Calculated properties

At the DFT (PBE) level, ordered Cd0.5Zn0.5Te in P3m1 (ε_biax = -0.75% in the (0001) plane) (remark: without LO-TO splitting) shows a top optical phonon of 165 cm⁻¹.
According to MACE-MPA-0 (machine-learned potential), fluorite-type cobalt disilicide in Fm-3m (uniaxial strain ∥ [110]: +3%, transverse dimensions constant) (remark: without LO-TO splitting) has a top optical phonon of 308 cm⁻¹.
At the PET-OMAD-S (machine-learned potential) level, CaMgW2Se8 in I-4 (remark: without LO-TO splitting) shows a top optical phonon of 309 cm⁻¹.
According to DFT (PBEsol), KZnBi in P4/nmm (remark: without LO-TO splitting) has a top optical phonon of 153 cm⁻¹.
At the PET-OMat-S (machine-learned potential) level, CoCuAl2 in P4/mmm (remark: without LO-TO splitting) shows a top optical phonon of 354 cm⁻¹.
At the optB88-vdW level, a sheet of InOCl (+2.4% biaxial strain in its plane) (remark: without LO-TO splitting) shows a top optical phonon of 556 cm⁻¹.
According to DFT (PBEsol), MgInGaO4 in R3m (on the lattice of CdInGaO4) (remark: without LO-TO splitting) has a top optical phonon of 550 cm⁻¹.
According to MACE-MPA-0 (machine-learned potential), WO3 in P4/nmm (remark: without LO-TO splitting) has a top optical phonon of 977 cm⁻¹.
At the DFT (PBE) level, B2 AuZn in Pm-3m (at 8 GPa) (remark: without LO-TO splitting) shows a top optical phonon of 156 cm⁻¹.
According to DFT (PBE), B2 rubidium iodide (remark: without LO-TO splitting) has a top optical phonon of 52 cm⁻¹. In the lab, RbI (Fm-3m) shows a highest zone-centre phonon of 76 cm⁻¹ (film, far-infrared transmission).
At the PET-OMAD-S (machine-learned potential) level, an isolated sheet of hafnium diselenide (HfSe2) (remark: without LO-TO splitting) shows a top optical phonon of 219 cm⁻¹.
At the Stillinger-Weber (force field) level, Hg4SSe2Te in P3m1 (on the lattice of Cd4SSe2Te) (remark: without LO-TO splitting) shows a top optical phonon of 332 cm⁻¹.
At the DFT (PBE) level, ordered Sc0.5In0.5N in R-3m (under uniaxial strain of +1.5% in the [0001] direction) (remark: without LO-TO splitting) shows a top optical phonon of 558 cm⁻¹.
According to PET-OMAD-S (machine-learned potential), rock-salt lead(II) sulfide (remark: without LO-TO splitting) has a top optical phonon of 71 cm⁻¹. In experiments on it, the highest zone-centre phonon is 65.04 cm⁻¹ (300 K, zone-centre TO phonon).
According to DFT (PBE), Cd2HgS3 in Imm2 (-0.75% biaxial strain in the (001) plane) (remark: without LO-TO splitting) has a top optical phonon of 285 cm⁻¹.
According to DFT (PBEsol), Mg3S2Se in I-4m2 (remark: without LO-TO splitting) has a top optical phonon of 367 cm⁻¹.
According to DFT (PBE), delta-TiH2 in Fm-3m (at 3 GPa) (remark: without LO-TO splitting) has a top optical phonon of 1313 cm⁻¹.
At the PBE+D3(BJ) level, ordered InSe0.5S0.5 in R3m (ε_biax = +1.5% in the (0001) plane) (remark: without LO-TO splitting) shows a top optical phonon of 251 cm⁻¹.
At the PBE+D3(BJ) level, Bi4O3S3 in C2 (remark: without LO-TO splitting) shows a top optical phonon of 412 cm⁻¹.
According to DFT (r2SCAN), GaAl3Sb2As2 in Pm (remark: without LO-TO splitting) has a top optical phonon of 353 cm⁻¹.
According to DFT (PBEsol), rutile tin dioxide in P4_2/mnm (under uniaxial strain of +0.8% in the [001] direction) (remark: without LO-TO splitting) has a top optical phonon of 735 cm⁻¹. Experimentally, unstrained SnO2 (rutile, P42/mnm) has a highest zone-centre phonon of 776 cm⁻¹ (B2g Raman).
At the PET-OMAD-S (machine-learned potential) level, CaCd2P2 in P-3m1 (with the lattice vectors of CaCd2As2) (remark: without LO-TO splitting) shows a top optical phonon of 227 cm⁻¹.
At the MACE-MPA-0 (machine-learned potential) level, LiBaLaHf3O9 in P3m1 (remark: without LO-TO splitting) shows a top optical phonon of 829 cm⁻¹.
According to SevenNet-l3i5 (machine-learned potential), CoCuAl5 in Cm (remark: without LO-TO splitting) has a top optical phonon of 385 cm⁻¹.